Calculated properties

Compound; Symmetry; experimental value; Method; Remark; Result
layered LiVO2; R-3m; -; DFT (PBEsol); in its own antiferromagnetic order; magnetization M 0.0 μ_B/atom
L12 ZrRh3; Pm-3m; a = 3.927 Å; HSE06+D3; -; unit-cell edge length a 3.858 Å
ScOs2; P63/mmc; -; PET-OMat (a learned potential that was trained on PBE), at its own relaxed structure and not DFT's; -; volume 17 Å³/atom
siderite (FeCO3); R-3c; -; HSEsol; -; optical dielectric constant 3.28